Simulation summary

## CsGaP (space group Immm), (100) surface plane, 7.7 Å thick
MGGAC results
E_vac − E_CBM: 2.86 eV

## In2Cu2Sn (space group C2/c), (001) surface plane, 8.6 Å thick
HSEsol results
WF: 4.06 eV

## In3Al2As4Sb (space group Imm2), (010) surface, 8.5 Å film
HISS results
E_vac − E_CBM: 3.83 eV

## In2Ga2N3As (space group R3m), (11-20) surface plane, 8.9 Å thick
r2SCAN+D3(BJ)-ATM results
remark: doubtful: it includes the strain energy of another functional's geometry
surface formation energy: 0.93 J m⁻²

## LaTa2Ru3 (space group P4/mmm)
rev-vdW-DF2 results
electronic DOS in a window of about ±0.4 eV centered on the Fermi energy: 0.608 states/eV per atom

## Li4CaSb2 (space group R-3m)
HSE06 hybrid DFT results
cell parameter a: 4.652 Å
c lattice constant: 24.31 Å
density ρ: 3.405 g/cm^3
average distance from each atom to its closest neighbor: 2.815 Å
minimum interatomic distance: 2.691 Å

## SrAgSn6 (space group P4/mmm)
DFT (PBEsol) results
average volume per atom: 28.9 Å³/atom

## CaSiF6 (space group Fm-3m), neutral vacancy on the silicon sublattice, 32-atom supercell
DFT (PBEsol) results
cell spin magnetic moment: 4 Bohr magnetons
maximum atom-resolved spin moment: 0.653 Bohr magnetons

## ordered Ga0.2Al0.8As (space group I-4m2)
DFT-LDA results
remark: doubtful
electron effective mass: 0.13 m₀

## MgY3Ag4 (space group P4/mmm), indium-for-silver substitution, substitution level 1/16
r2SCAN meta-GGA results
cell parameter a: 5.044 Å
c lattice constant: 7.154 Å
average nearest-neighbor distance at the 14-coordinate dopant site: 3.316 Å
ΔV_atom/V_atom: 0.847 %

## Hf8C3N4 (space group C2/m), silicon-for-carbon substitution (site 1 of 2), substitution level 1/6
r2SCAN meta-GGA results
electronic DOS in a window of about ±0.4 eV centered on the Fermi energy: 0.245 states/eV per atom

## Cd4ZnSeTe4 (space group I-4m2), neutral Te-on-Cd antisite (next to 2 Se and 2 Te), 30-atom cell
optB88-vdW results
remark: doubtful: the moment doesn't fit the electron count, so bands are partly filled on this k-mesh
calculated HOMO-LUMO gap: 0.000 eV

## GaAl4As3Sb2 (space group I-4m2)
HISS results
calculated bandgap: 1.88 eV

## TiNb (space group Pm-3m), (110) surface plane, 18.2 Å thick
DFT (PBEsol) results
WF: 4.61 eV

## CaSnO3 (space group Cmcm)
r2SCAN meta-GGA results
Hill-averaged shear modulus G_H: 78.30 GPa
Young's modulus (Voigt–Reuss–Hill average): 199.9 GPa
Poisson's ratio (Hill): 0.277
longitudinal wave speed c_L in a polycrystal: 6.707 km s⁻¹
isotropic aggregate V_S: 3.727 km s⁻¹
θ_D from elastic constants: 537.1 K
lab value: CaSnO3 (Pnma): shear modulus 89.3 GPa (powder, ultrasonic interferometry); CaSnO3 (orthorhombic, Pnma): longitudinal speed of sound 6.97 km/s (polycrystal), transverse speed of sound 4.02 km/s (polycrystal)

## Mn3Ni (space group P63/mmc), (10-10) surface, 8.5 Å film
vdW-DF2 results
WF: 5.10 eV

## ordered Mg0.375Zn0.625S0.625Te0.375 (space group P3m1), antimony-for-zinc substitution (site 5 of 5), substitution level 1/15
HSE06 hybrid DFT results
remark: doubtful: it includes the strain energy of another functional's geometry
substitution energy: 2.95 eV

## YSc4 (space group I4/mmm), (110) surface plane, 7.0 Å thick
rMS-RPBEl results
WF: 2.67 eV

## TiNi6Ge6 (space group P6/mmm), (10-11) surface, 3.8 Å film
DFT-LDA results
remark: doubtful: it includes the strain energy of another functional's geometry
surface formation energy: 1.67 J m⁻²

## CdZn2Se2Te (space group P3m1)
r2SCAN meta-GGA results
calculated largest gap near E_F: 1.036 eV
calculated HOMO-LUMO gap: 1.036 eV

## Y4AgZn (space group P4/mmm), (110) surface plane, 10.0 Å thick
r2SCAN+D3(BJ)-ATM results
WF: 3.05 eV

## CuGeSiP3 (space group Cm), (010) surface plane, 5.6 Å thick
r2SCAN meta-GGA results
calculated bandgap: 0.00 eV

## Hf4Zr2CN5 (space group C2/m), neutral vacancy on the nitrogen sublattice (site 3 of 3), 36-atom supercell
DFT (PBEsol) results
electronic DOS in a window of about ±0.4 eV centered on the Fermi energy: 0.292 states/eV per atom

## BaSrPdGa (space group R3m), (11-20) surface plane, 4.4 Å thick
rev-vdW-DF2 results
WF: 2.86 eV

## Al5P2As3 (space group C2), (100) surface, 4.4 Å film
vdW-DF-cx results
E_vac − E_CBM: 4.76 eV

## ordered In0.6Al0.4P0.2As0.8 (space group Imm2), silicon-for-arsenic substitution (site 4 of 4), substitution level 1/20
r2SCAN meta-GGA results
cell parameter a: 4.131 Å
cell parameter along the b axis: 4.163 Å
c lattice constant: 29.65 Å
average nearest-neighbor distance at the 4-coordinate dopant site: 2.551 Å
ΔV_atom/V_atom: -0.069 %

## chalcopyrite AgGaSe2, gold-for-gallium substitution, substitution level 1/8
r2SCAN meta-GGA results
substitution energy: 2.88 eV

## HfRhAs (space group P-62m), (10-10) surface plane, 17.2 Å thick
DFT (PBEsol) results
surface formation energy: 2.13 J m⁻²

## stannite Cu2ZnSnS4, rhodium-for-tin substitution, substitution level 1/5
r2SCAN meta-GGA results
cell parameter a: 5.382 Å
c lattice constant: 10.77 Å
average nearest-neighbor distance at the 4-coordinate dopant site: 2.284 Å
ΔV_atom/V_atom: -1.591 %

## SrPd5Bi2, (001)-oriented slab, approximately 12 Å thick, indexed in the ordered unit cell, with Pb on the outermost Bi sites
HSE06 hybrid DFT results
electronic DOS in a window of about ±0.2 eV centered on the Fermi energy: 0.630 states/eV per atom

## Ca4Cu (space group Cc)
DFT (PBEsol) results
electronic DOS in a window of about ±0.4 eV centered on the Fermi energy: 0.958 states/eV per atom

## Sb4S2SeTe3 (space group Cm), sheet, 3 layers
r2SCAN+rVV10 results
remark: doubtful
WF: 6.03 eV